We ran hybrid DFT (HSE06) on EuOH (R-3m) (-4.5% biaxial strain in the (0001) plane, other dimensions held) and found that its calculated bandgap is 2.8 eV.
Experiment gives MgSiO3 (enstatite, Pbca) at ambient pressure a band gap of 8.8 eV (300 K, normal-incidence specular reflectance). When LiNbO3-type MgSiO3 (at 1.5 GPa) is calculated with BLYP+D3(BJ), the calculated bandgap is 5.8 eV.
We ran hybrid DFT (HSE06) on Na2LiWO3F3 (R3) and found that its calculated bandgap is 6.2 eV.
We ran DFT-PBEsol on Sr2O5I (C2) and found that its calculated bandgap is 0.0 eV.
We ran MS2 on the magnesium indium gallium oxide MgInGaO4 (R3m) (-3% biaxial strain in the (0001) plane) and found that its calculated bandgap is 2.5 eV.
When the thallium aluminum sulfide TlAlS2 (C2/c) is calculated with DD-RSH-CAM, the calculated bandgap is 2.5 eV.
When In4SeS3 (Cm) is calculated with M06-SX, the calculated bandgap is 1.7 eV.
When Sn4Si3C (P3m1) (+0.75% biaxial strain in the (0001) plane) is calculated with hybrid DFT (HSE06), the calculated bandgap is 0.0 eV.
When Ta3Ir5 (Amm2) (at 3 GPa) is calculated with r²SCAN+SOC, the calculated bandgap is 0.0 eV.
In the lab, unstrained Ca3WO6 (P21/c) shows a band gap of 3.6 eV (powder, diffuse reflectance). When the calcium tungsten oxide Ca3WO6 (P21/c) (+2.25% shear strain between [100] and [010]) is calculated with DD-r²SCANH, the calculated bandgap is 5.7 eV.
We ran HSEsol on Ca2AlCoO5 (P1) (remark: not the ground state) and found that its calculated bandgap is 2.5 eV.
We ran hybrid DFT (HSE06) on MnPtNi2 (C2/m) and found that its calculated bandgap is 0.0 eV.
We ran vdW-DF3-opt2 on AlBN2 (Pmc21) and found that its calculated bandgap is 4.1 eV.
We ran DFT (LDA) on the indium nickel bismuth antimonide In4Ni4BiSb3 (P-43m) and found that its calculated bandgap is 0.0 eV.
We ran hybrid DFT (HSE06) on PdTeSe (P21/c) and found that its calculated bandgap is 0.0 eV.
We ran DD-r²SCANH on MgSc2O4 (Fd-3m) and found that its calculated bandgap is 6.8 eV.
In experiments on unstrained Ba2CaWO6 (I4/m), the band gap is 3.6 eV (powder, diffuse reflectance). We ran DD-r²SCANH on the barium calcium tungsten oxide Ba2CaWO6 (C2/m) (+2% uniaxial strain along [001], other dimensions held) and found that its calculated bandgap is 5.3 eV.
When the lithium strontium bromide Li2SrBr4 (C2/m) is calculated with hybrid DFT (HSE06), the calculated bandgap is 5.8 eV.
We ran r²SCAN+D3(BJ) on Y3PS2 (P-3m1) and found that its calculated bandgap is 0.0 eV.
When Ca3NBi (P63/mmc) is calculated with hybrid DFT (HSE06), the calculated bandgap is 0.9 eV.
In experiments on Pt3In (Pm-3m), the band gap is 0 eV (Cu3Au type, a metal, no gap). When L12 Pt3In (Pm-3m) is calculated with SCAN, the calculated bandgap is 0.0 eV.
When the rubidium sodium hafnium telluride Rb2Na2HfTe4 (C222) (on the lattice of Cs2Na2HfTe4) is calculated with MS0, the calculated bandgap is 2.4 eV.
When unstrained TlInTe2 (I4/mcm) is measured, the band gap is 0.86 eV (indirect). We ran TPSSh on the thallium indium telluride TlInTe2 (I-4m2) (on the lattice of CsInTe2) and found that its calculated bandgap is 1.0 eV.
When the gallium aluminum nitride Ga7AlN8 (P3m1) is calculated with SCAN0, the calculated bandgap is 4.3 eV.
When the sodium silver scandium chloride Na2AgScCl6 (R-3) is calculated with hybrid DFT (HSE06), the calculated bandgap is 4.6 eV.
When the magnesium zinc oxide Mg3ZnO4 (Imm2) (at 12 GPa) is calculated with BEEF-vdW, the calculated bandgap is 2.9 eV.
When BaB2GeO6 (R-3) (-0.75% uniaxial strain along [0001]) is calculated with DD-RSH-CAM, the calculated bandgap is 8.6 eV.
In the lab, Kr (solid, Fm-3m) shows a band gap of 11.7 eV. We ran ωB97X on Kr (Pm-3n) and found that its calculated bandgap is 12.8 eV.
When intermetallic Ag3Zn2 (C2/m) is calculated with SG4, the calculated bandgap is 0.0 eV.
In experiments on Zr2N2S (P63/mmc), the optical gap is 2.9 eV (film, nanostructure, 99 nm, ellipsometry). We ran DFT (r2SCAN) on Zr2N2S (P-3m1) (-0.8% uniaxial strain along [0001]) and found that its calculated bandgap is 0.9 eV.
When CuIn2PSe2 (I-4m2) (at 8 GPa) is calculated with sX-LDA, the calculated bandgap is 1.2 eV.
When WMoGe2Si2 (Cm) is calculated with optB88-vdW, the calculated bandgap is 0.0 eV.